DFT results

Compound  Symmetry  Case  Functional  Remark  Result  observed
trigonal Sn<sub>5</sub>S<sub>3</sub>Se<sub>7</sub>  P3m1, no. 156  -  optB88-vdW  -  calculated minimum direct energy gap 0.540 eV  -
monoclinic Al<sub>3</sub>P<sub>2</sub>As  Cc, no. 9  -  GFN1-xTB (tight binding)  -  G<sub>VRH</sub> 35.25 GPa; E<sub>Hill</sub> 90.51 GPa  -
monoclinic Sn<sub>4</sub>AsF<sub>4</sub>Cl  Cm, no. 8  pressurized to 1.5 GPa  HSE06  doubtful: the step to a band edge, which was taken from another method's bands, may not hold here  calculated minimum direct energy gap 0.769 eV  -
triclinic SnGeBi<sub>2</sub>Te<sub>5</sub>  P1, no. 1  P1 ordered phase, 56% dissimilar pairs  GGA-PBEsol  -  volume per atom 32.2 Å³ per atom  -
SnCdS2  Cm  on the lattice of SnZnS2  PBE+D3(BJ)  -  average nearest-neighbor distance 2.503 Å; mean Cd-site bond distance (CN = 3) 2.559 Å  -
rhombohedral GeCSi<sub>6</sub>  R3, no. 146  -  r²SCAN  -  lattice parameter a 8.920 Å; cell parameter along the c axis 5.599 Å; ρ<sub>calc</sub> 3.268 g/cm³; average nearest-neighbor distance 2.134 Å; shortest center-to-vertex distance in the C coordination polyhedron 2.010 Å; distance from C to its farthest first-shell neighbor 2.106 Å  -
hexagonal niobium nitride  P6<sub>3</sub>mc, no. 186  -  r²SCAN  -  volume per atom 13.1 Å³ per atom  NbN (Fm-3m): volume 10.57 Å³/atom (diffraction)
cubic Si<sub>4</sub>Ge<sub>3</sub>C  P-43m, no. 215  under uniaxial strain of -1% in the [111] direction  GGA-PBEsol  -  density of states at the Fermi level 0.057 states/eV per atom  -
orthorhombic CuInO  Cmme, no. 67  pressurized to 3 GPa  GGA-PBEsol  -  ρ<sub>calc</sub> 7.034 g/cm³; average nearest-neighbor distance 1.993 Å; shortest center-to-vertex distance in the In coordination polyhedron 2.292 Å; distance from In to its farthest first-shell neighbor 2.292 Å  -
tetragonal CrBaSb<sub>2</sub>  I4/mmm, no. 139  -  WC  -  net magnetization 0.00 μB per atom  -
trigonal TaTiHfN<sub>3</sub>  P-3m1, no. 164  -  r²SCAN  -  formation energy per atom -1.65 eV atom⁻¹  -
CdHgTe2  P-4m2  at 1 GPa  GGA-PBEsol  -  volume per atom 33.6 Å³ per atom  -